Relaxed structures from a DFT study of Y on Mo's site in MoS2 (R3m)

They can include metastable forms and reference structures, such as a clean host or a free molecule. Learned potentials proposed many of the starting structures, and made any amorphous part.

A periodic cell (Mo15S32Y, net moment 1 μB), relaxed in HSE06 with forces of up to 0.16 eV/Å left:
48
Lattice="6.3508 -3.6667 -6.1949 0 7.3333 -6.1949 6.3508 3.6667 6.1949" pbc="T T T"
S 6.353 -1.605 -7.769
S 3.234 3.629 -7.755
S 9.472 3.627 -7.757
S 6.353 3.665 -7.754
S 1.792 6.306 -7.785
S 10.909 6.302 -7.785
S 7.877 6.396 -7.759
S 4.761 0.981 -7.743
S 7.953 0.976 -7.743
S 4.825 6.402 -7.749
Mo 4.766 -0.8 -6.194
Mo 7.951 -0.811 -6.194
Mo 3.183 1.839 -6.195
Mo 6.358 1.865 -6.195
Mo 1.707 4.524 -6.202
Mo 11.004 4.512 -6.203
Mo 4.795 4.571 -6.201
Mo 7.913 4.572 -6.201
Mo 3.287 7.297 -6.201
Mo 9.4 7.286 -6.203
S 4.826 6.401 -4.65
S 6.353 -1.607 -4.621
S 4.76 0.985 -4.642
S 7.955 0.98 -4.643
S 3.236 3.632 -4.641
S 9.471 3.631 -4.641
S 6.354 3.672 -4.646
S 1.799 6.303 -4.616
S 10.9 6.298 -4.617
S 7.877 6.395 -4.641
S 3.17 1.833 -1.518
S 6.356 1.844 -1.534
S 9.545 1.827 -1.513
S 4.775 4.587 -1.534
S 7.939 4.586 -1.534
S 6.351 7.363 -1.514
Mo 6.359 -0.002 -0.004
Mo 4.764 2.754 0.001
Mo 7.95 2.753 0.001
Mo 3.179 5.506 -0.001
Mo 6.359 5.507 0
Y 6.348 10.976 -0.002
S 3.169 1.827 1.512
S 6.357 1.839 1.535
S 9.547 1.82 1.508
S 4.776 4.588 1.539
S 7.939 4.587 1.54
S 6.351 7.372 1.5

A periodic cell (Mo15S32Y, charge +1), relaxed in HSE06 with forces of up to 0.12 eV/Å left:
48
Lattice="6.3508 -3.6667 -6.1949 0 7.3333 -6.1949 6.3508 3.6667 6.1949" pbc="T T T"
S 6.354 -1.609 -7.755
S 3.258 3.617 -7.77
S 9.45 3.616 -7.772
S 6.353 3.662 -7.754
S 1.81 6.293 -7.768
S 10.899 6.294 -7.77
S 4.83 6.4 -7.758
S 7.875 6.399 -7.761
S 4.753 0.968 -7.738
S 7.955 0.967 -7.738
Mo 4.758 -0.824 -6.19
Mo 7.953 -0.826 -6.19
Mo 3.173 1.842 -6.196
Mo 6.355 1.858 -6.196
Mo 1.767 4.51 -6.201
Mo 10.942 4.509 -6.204
Mo 4.794 4.572 -6.202
Mo 7.915 4.573 -6.203
Mo 3.313 7.315 -6.201
Mo 6.355 7.318 -6.2
Mo 9.393 7.312 -6.204
S 6.354 -1.606 -4.627
S 4.752 0.976 -4.647
S 7.959 0.975 -4.648
S 3.26 3.619 -4.628
S 9.449 3.619 -4.63
S 6.355 3.668 -4.648
S 1.825 6.286 -4.626
S 10.881 6.286 -4.628
S 4.834 6.399 -4.641
S 7.874 6.398 -4.641
S 3.174 1.829 -1.527
S 6.354 1.848 -1.525
S 9.535 1.829 -1.527
S 4.78 4.595 -1.538
S 7.929 4.595 -1.537
S 6.355 7.407 -1.499
Mo 4.749 2.761 0
Mo 7.961 2.76 0
Mo 3.185 5.508 -0.002
Mo 6.355 5.529 -0.003
Y 6.355 10.977 0.009
S 3.178 1.824 1.524
S 6.355 1.845 1.521
S 9.532 1.822 1.522
S 4.782 4.597 1.537
S 7.927 4.596 1.538
S 6.353 7.418 1.483

A periodic cell (Mo15S32Y, net moment 3 μB), relaxed in HSE06:
48
Lattice="6.3508 -3.6667 -6.1949 0 7.3333 -6.1949 6.3508 3.6667 6.1949" pbc="T T T"
S 6.354 -1.608 -7.788
S 3.227 3.633 -7.755
S 9.48 3.633 -7.756
S 6.354 3.667 -7.753
S 1.782 6.311 -7.793
S 10.927 6.312 -7.793
S 4.822 6.398 -7.754
S 7.886 6.398 -7.754
S 4.758 0.979 -7.75
S 7.949 0.98 -7.75
Mo 4.756 -0.791 -6.196
Mo 7.954 -0.791 -6.196
Mo 3.18 1.838 -6.198
Mo 6.355 1.863 -6.198
Mo 1.696 4.514 -6.2
Mo 11.013 4.514 -6.201
Mo 4.793 4.573 -6.2
Mo 7.916 4.572 -6.2
Y 0.004 7.333 -6.188
Mo 3.29 7.279 -6.2
Mo 9.419 7.279 -6.201
S 6.354 -1.601 -4.601
S 4.757 0.983 -4.641
S 7.952 0.983 -4.642
S 3.229 3.632 -4.641
S 9.48 3.632 -4.641
S 6.355 3.669 -4.648
S 1.792 6.303 -4.601
S 10.916 6.303 -4.602
S 4.825 6.396 -4.642
S 7.884 6.397 -4.643
S 3.16 1.831 -1.512
S 6.354 1.84 -1.539
S 9.547 1.832 -1.513
S 4.773 4.581 -1.537
S 7.935 4.581 -1.537
S 6.354 7.355 -1.514
Mo 6.355 0 -0.004
Mo 4.769 2.751 0
Mo 7.94 2.751 0
Mo 3.178 5.505 -0.003
Mo 6.355 5.502 -0.001
S 3.159 1.827 1.505
S 6.354 1.838 1.539
S 9.55 1.827 1.505
S 4.773 4.582 1.538
S 7.936 4.582 1.538
S 6.354 7.361 1.502

A periodic cell (Mo15S32Y, charge +1, net moment 2 μB), relaxed in DD-RSH-CAM:
48
Lattice="6.3508 -3.6667 -6.1949 0 7.3333 -6.1949 6.3508 3.6667 6.1949" pbc="T T T"
Y 6.351 3.653 -12.364
S 1.796 6.302 -7.761
S 10.909 6.304 -7.763
S 6.352 -1.59 -7.745
S 4.753 0.986 -7.728
S 7.95 0.987 -7.729
S 3.226 3.624 -7.736
S 9.478 3.624 -7.737
S 6.352 3.663 -7.734
S 4.831 6.395 -7.739
S 7.873 6.396 -7.739
Mo 4.759 -0.783 -6.172
Mo 7.945 -0.782 -6.172
Mo 3.175 1.834 -6.176
Mo 9.53 1.834 -6.177
Mo 6.353 1.863 -6.176
Mo 1.692 4.51 -6.183
Mo 11.012 4.51 -6.184
Mo 4.791 4.571 -6.184
Mo 7.914 4.571 -6.184
Mo 3.301 7.265 -6.183
Mo 6.352 7.339 -6.181
Mo 9.404 7.267 -6.184
S 6.353 -1.587 -4.599
S 4.751 0.993 -4.618
S 7.954 0.994 -4.618
S 3.229 3.629 -4.624
S 9.476 3.629 -4.624
S 6.353 3.672 -4.63
S 1.807 6.297 -4.598
S 10.896 6.297 -4.598
S 4.833 6.393 -4.624
S 7.872 6.393 -4.625
S 3.151 1.826 -1.491
S 6.351 1.843 -1.52
S 9.551 1.827 -1.491
S 4.771 4.574 -1.516
S 7.932 4.575 -1.516
S 6.352 7.348 -1.5
Mo 4.761 2.743 0.021
Mo 7.944 2.744 0.022
Mo 6.352 5.5 0.018
S 3.152 1.82 1.527
S 9.55 1.821 1.527
S 6.351 7.357 1.523
S 6.352 1.838 1.56
S 4.773 4.577 1.558
S 7.931 4.577 1.559

A periodic cell (Mo15S32Y, net moment 1 μB), relaxed in DD-RSH-CAM with forces of up to 0.14 eV/Å left:
48
Lattice="6.3508 -3.6667 -6.1949 0 7.3333 -6.1949 6.3508 3.6667 6.1949" pbc="T T T"
S 6.353 -1.603 -7.769
S 3.235 3.629 -7.755
S 9.471 3.627 -7.757
S 6.353 3.665 -7.753
S 1.794 6.305 -7.786
S 10.907 6.301 -7.786
S 7.877 6.397 -7.758
S 4.761 0.98 -7.742
S 7.953 0.975 -7.742
S 4.825 6.402 -7.748
Mo 4.766 -0.803 -6.194
Mo 7.951 -0.813 -6.194
Mo 3.183 1.839 -6.195
Mo 6.358 1.864 -6.195
Mo 1.707 4.524 -6.202
Mo 11.003 4.514 -6.203
Mo 4.794 4.572 -6.201
Mo 7.914 4.572 -6.202
Mo 3.286 7.297 -6.202
Mo 9.402 7.287 -6.203
S 4.827 6.401 -4.651
S 6.353 -1.606 -4.62
S 4.759 0.984 -4.643
S 7.955 0.98 -4.644
S 3.237 3.632 -4.641
S 9.471 3.631 -4.641
S 6.354 3.672 -4.648
S 1.8 6.303 -4.615
S 10.899 6.298 -4.616
S 7.878 6.395 -4.642
S 3.17 1.833 -1.518
S 6.355 1.844 -1.533
S 9.545 1.827 -1.514
S 4.775 4.587 -1.534
S 7.938 4.586 -1.534
S 6.351 7.364 -1.513
Mo 6.359 -0.002 -0.004
Mo 4.762 2.753 0.001
Mo 7.952 2.753 0.002
Mo 3.179 5.506 -0.001
Mo 6.359 5.509 0
Y 6.349 10.975 -0.002
S 3.169 1.826 1.513
S 6.356 1.84 1.534
S 9.546 1.82 1.509
S 4.776 4.588 1.538
S 7.938 4.587 1.539
S 6.351 7.374 1.499

A periodic cell (Mo15S32Y, charge -1), relaxed in DD-RSH-CAM:
48
Lattice="6.3508 -3.6667 -6.1949 0 7.3333 -6.1949 6.3508 3.6667 6.1949" pbc="T T T"
S 6.354 -1.593 -7.762
S 6.354 3.667 -7.755
S 1.787 6.305 -7.775
S 10.923 6.306 -7.777
S 4.758 0.98 -7.744
S 7.949 0.981 -7.744
S 3.221 3.632 -7.745
S 9.487 3.631 -7.745
S 4.822 6.403 -7.744
S 7.886 6.403 -7.745
Mo 4.762 -0.809 -6.194
Mo 7.947 -0.808 -6.192
Mo 3.187 1.838 -6.196
Mo 9.522 1.838 -6.196
Mo 6.355 1.868 -6.198
Mo 1.665 4.526 -6.203
Mo 11.044 4.526 -6.204
Mo 4.794 4.569 -6.204
Mo 7.915 4.57 -6.204
Mo 3.275 7.289 -6.198
Mo 9.435 7.289 -6.201
S 3.225 3.636 -4.654
S 9.485 3.637 -4.655
S 6.355 3.674 -4.651
S 4.825 6.399 -4.657
S 7.886 6.399 -4.657
S 6.354 -1.594 -4.623
S 4.759 0.986 -4.644
S 7.95 0.987 -4.644
S 1.792 6.304 -4.623
S 10.916 6.304 -4.623
S 3.161 1.83 -1.512
S 6.353 1.843 -1.531
S 9.545 1.831 -1.513
S 4.768 4.58 -1.53
S 7.939 4.581 -1.531
S 6.354 7.34 -1.522
Mo 6.355 -0.001 -0.005
Mo 4.759 2.747 0.004
Mo 7.949 2.747 0.003
Mo 6.355 5.499 0.001
Y 6.354 10.987 -0.002
S 3.16 1.824 1.512
S 6.355 1.838 1.535
S 9.547 1.824 1.51
S 4.768 4.584 1.537
S 7.941 4.583 1.537
S 6.354 7.349 1.507

A periodic cell (Mo15S32Y, charge -2, net moment 1 μB), relaxed in DD-RSH-CAM with forces of up to 0.11 eV/Å left:
48
Lattice="6.3508 -3.6667 -6.1949 0 7.3333 -6.1949 6.3508 3.6667 6.1949" pbc="T T T"
S 6.354 -1.615 -7.796
S 4.763 0.971 -7.752
S 7.944 0.971 -7.75
S 3.218 3.641 -7.753
S 9.488 3.641 -7.751
S 6.353 3.667 -7.758
S 1.769 6.317 -7.798
S 10.939 6.317 -7.802
S 4.812 6.403 -7.749
S 7.895 6.401 -7.75
Mo 4.758 -0.824 -6.205
Mo 7.948 -0.823 -6.202
Mo 3.192 1.842 -6.204
Mo 9.516 1.842 -6.201
Mo 6.354 1.863 -6.204
Mo 1.661 4.532 -6.209
Mo 11.047 4.531 -6.209
Mo 4.791 4.571 -6.207
Mo 7.916 4.571 -6.207
Mo 3.261 7.297 -6.204
Mo 6.354 7.324 -6.204
Mo 9.446 7.298 -6.208
S 4.762 0.97 -4.653
S 7.943 0.972 -4.651
S 3.218 3.643 -4.658
S 9.489 3.645 -4.656
S 6.353 3.671 -4.654
S 4.812 6.4 -4.66
S 7.897 6.401 -4.66
S 6.352 -1.621 -4.616
S 1.768 6.317 -4.618
S 10.94 6.319 -4.619
S 3.164 1.831 -1.52
S 6.351 1.838 -1.535
S 9.54 1.83 -1.524
S 4.765 4.585 -1.534
S 7.939 4.585 -1.536
S 6.352 7.346 -1.526
Mo 4.76 2.748 -0.003
Mo 7.946 2.749 -0.005
Mo 6.353 5.504 -0.005
S 3.159 1.825 1.505
S 6.354 1.835 1.527
S 9.546 1.825 1.501
S 4.765 4.587 1.53
S 7.942 4.586 1.528
S 6.354 7.356 1.499
Y 6.354 3.663 6.178

A periodic cell (Mo15S32Y, charge -3), relaxed in DD-RSH-CAM with forces of up to 0.11 eV/Å left:
48
Lattice="6.3508 -3.6667 -6.1949 0 7.3333 -6.1949 6.3508 3.6667 6.1949" pbc="T T T"
S 6.35 -1.65 -7.816
S 4.763 0.951 -7.764
S 7.939 0.952 -7.764
S 3.207 3.648 -7.762
S 9.494 3.649 -7.762
S 6.351 3.666 -7.77
S 1.75 6.327 -7.807
S 10.956 6.329 -7.807
S 4.797 6.402 -7.756
S 7.906 6.402 -7.756
Mo 4.751 -0.839 -6.211
Mo 7.952 -0.838 -6.211
Mo 3.194 1.841 -6.217
Mo 9.509 1.842 -6.218
Mo 6.352 1.855 -6.22
Mo 1.654 4.53 -6.21
Mo 11.049 4.531 -6.21
Mo 4.787 4.569 -6.217
Mo 7.917 4.569 -6.217
Y 0.001 7.333 -6.192
Mo 3.253 7.302 -6.207
Mo 6.352 7.314 -6.212
Mo 9.451 7.303 -6.207
S 4.764 0.96 -4.667
S 7.939 0.961 -4.667
S 3.216 3.641 -4.666
S 9.487 3.641 -4.666
S 6.352 3.664 -4.67
S 4.805 6.395 -4.666
S 7.898 6.396 -4.666
S 6.351 -1.629 -4.594
S 1.762 6.315 -4.597
S 10.94 6.316 -4.596
S 3.163 1.824 -1.528
S 6.35 1.83 -1.545
S 9.538 1.824 -1.529
S 4.763 4.583 -1.547
S 7.938 4.583 -1.547
S 6.35 7.352 -1.53
Mo 4.76 2.746 -0.015
Mo 7.942 2.746 -0.015
Mo 6.351 5.505 -0.016
S 3.162 1.825 1.497
S 6.351 1.83 1.516
S 9.54 1.826 1.496
S 4.76 4.585 1.514
S 7.942 4.585 1.514
S 6.351 7.351 1.494

A periodic cell (Mo15S32Y, charge +1), relaxed in DD-RSH-CAM:
48
Lattice="6.3508 -3.6667 -6.1949 0 7.3333 -6.1949 6.3508 3.6667 6.1949" pbc="T T T"
S 6.354 -1.607 -7.754
S 3.257 3.618 -7.77
S 9.451 3.618 -7.772
S 6.353 3.662 -7.753
S 1.81 6.293 -7.771
S 10.899 6.295 -7.772
S 4.83 6.4 -7.758
S 7.875 6.4 -7.761
S 4.753 0.968 -7.737
S 7.956 0.967 -7.737
Mo 4.755 -0.825 -6.19
Mo 7.956 -0.827 -6.19
Mo 3.172 1.842 -6.196
Mo 6.355 1.858 -6.196
Mo 1.762 4.511 -6.201
Mo 10.947 4.511 -6.204
Mo 4.794 4.574 -6.202
Mo 7.915 4.574 -6.204
Mo 3.309 7.313 -6.202
Mo 6.355 7.318 -6.2
Mo 9.397 7.311 -6.205
S 6.354 -1.605 -4.626
S 4.751 0.976 -4.648
S 7.959 0.976 -4.649
S 3.259 3.62 -4.629
S 9.45 3.62 -4.631
S 6.355 3.669 -4.649
S 1.826 6.286 -4.623
S 10.88 6.286 -4.625
S 4.834 6.4 -4.641
S 7.875 6.399 -4.642
S 3.174 1.828 -1.528
S 6.354 1.847 -1.525
S 9.535 1.829 -1.528
S 4.78 4.594 -1.538
S 7.929 4.595 -1.537
S 6.355 7.405 -1.501
Mo 4.749 2.76 0
Mo 7.961 2.76 0
Mo 3.186 5.509 -0.003
Mo 6.355 5.529 -0.004
Y 6.355 10.973 0.01
S 3.178 1.824 1.525
S 6.354 1.845 1.521
S 9.531 1.822 1.523
S 4.782 4.597 1.537
S 7.927 4.596 1.538
S 6.353 7.416 1.484

A periodic cell (Mo15S32Y, net moment 3 μB), relaxed in DD-RSH-CAM:
48
Lattice="6.3508 -3.6667 -6.1949 0 7.3333 -6.1949 6.3508 3.6667 6.1949" pbc="T T T"
S 6.354 -1.606 -7.789
S 3.227 3.633 -7.755
S 9.481 3.633 -7.755
S 6.354 3.666 -7.751
S 1.783 6.311 -7.795
S 10.927 6.311 -7.795
S 4.822 6.398 -7.754
S 7.886 6.398 -7.754
S 4.758 0.979 -7.749
S 7.95 0.98 -7.749
Mo 4.756 -0.793 -6.196
Mo 7.953 -0.793 -6.196
Mo 3.179 1.837 -6.198
Mo 6.355 1.862 -6.198
Mo 1.695 4.516 -6.2
Mo 11.014 4.516 -6.201
Mo 4.793 4.573 -6.2
Mo 7.916 4.573 -6.2
Y 0.004 7.333 -6.188
Mo 3.289 7.279 -6.2
Mo 9.421 7.279 -6.201
S 6.354 -1.6 -4.6
S 4.756 0.983 -4.642
S 7.953 0.983 -4.642
S 3.229 3.632 -4.642
S 9.48 3.633 -4.642
S 6.355 3.669 -4.649
S 1.793 6.303 -4.599
S 10.915 6.303 -4.6
S 4.825 6.397 -4.642
S 7.885 6.397 -4.643
S 3.16 1.832 -1.513
S 6.353 1.839 -1.539
S 9.547 1.832 -1.513
S 4.773 4.58 -1.537
S 7.934 4.581 -1.537
S 6.354 7.355 -1.515
Mo 6.355 0 -0.003
Mo 4.769 2.75 0
Mo 7.94 2.75 0
Mo 3.179 5.504 -0.003
Mo 6.355 5.504 -0.001
S 3.159 1.827 1.505
S 6.354 1.837 1.539
S 9.55 1.827 1.505
S 4.774 4.581 1.537
S 7.935 4.581 1.538
S 6.354 7.361 1.502
